Calculated properties

[DFT-PBE] TiMo (space group Cmmm, No. 65): volume = 15.9 Å3/atom
[DFT-r2SCAN] laurionite-type HPbOBr: volume = 19.2 Å3/atom
[PET-OMat-S+D3(BJ) (machine-learned potential)] 2H-WSSe (space group P6_3mc, No. 186): volume = 18.7 Å3/atom
[PBE+D3(BJ)] W3MoTe2Se6 (space group Pm, No. 6): volume = 21.6 Å3/atom
[rigid-ion Morse (force field)] α-Al2O3: volume = 8.3 Å3/atom [measured: volume 8.48 Å³/atom (diffraction)]
[DFT-r2SCAN] SnPbS2 (space group P4/mmm): volume = 25.7 Å3/atom
[DFT-r2SCAN] BaBiO2Cl (space group Cmcm, No. 63): volume = 22.1 Å3/atom
[DFT-PBE] AgIO3 (space group P6_3, No. 173): volume = 18.0 Å3/atom [measured: AgIO3 (Pca21): volume 15.94 Å³/atom (diffraction)]